rutile-type MgH$_{2}$
functional: PBEsol+D3(BJ)-ATM
total (electronic + ionic) dielectric constant: 10.8

2H-SiC (space group P63mc), -0.75% biaxial strain in the (10-10) plane
functional: PBEsol
total (electronic + ionic) dielectric constant: 10.6
expt.: unstrained SiC (α, P63mc): static permittivity = 9.7 (static (0 Hz))

C (space group Fd-3m, cubic), (001) in-plane biaxial strain of +1.5%
functional: r2SCAN+D3(BJ)-ATM
total (electronic + ionic) dielectric constant: 5.8
expt.: unstrained C (Fd-3m): static permittivity = 5.7 (roughly)

Ga2PAs (space group Pmn21), +2% biaxial strain in the (001) plane, other dimensions held
functional: r2SCAN
remark: doubtful
total (electronic + ionic) dielectric constant: 13.1

NaO (space group P-62m)
functional: PBE
total (electronic + ionic) dielectric constant: 6.1

InGa2P3 (space group Imm2)
functional: PBEsol
remark: doubtful
total (electronic + ionic) dielectric constant: 13.4

CdSnS$_{2}$ (space group R3m, rhombohedral)
functional: PBE+D3(BJ)
remark: doubtful
total (electronic + ionic) dielectric constant: 13.5

LiCl (space group F-43m, cubic)
functional: PBE
total (electronic + ionic) dielectric constant: 4.7
expt.: LiCl (rock salt, Fm-3m): static permittivity = 11.86

ordered Mg$_{0.5}$Zn$_{0.5}$O (space group Pmma, orthorhombic), (100) in-plane biaxial strain of +2%
functional: PBE+D3(BJ)
total (electronic + ionic) dielectric constant: 10.0

YScInN3 (space group P3m1)
functional: PBEsol
total (electronic + ionic) dielectric constant: 47.8

cubic HfO$_{2}$ (space group Fm-3m, cubic)
functional: PBE
total (electronic + ionic) dielectric constant: 38.7
expt.: static permittivity = 22 (single crystal, 298 K, stabilized with 15% yttria)

Al$_{3}$NO$_{3}$ (space group R-3m, rhombohedral), +2% [0001] uniaxial strain, lateral dimensions fixed
functional: PBEsol
total (electronic + ionic) dielectric constant: 10.9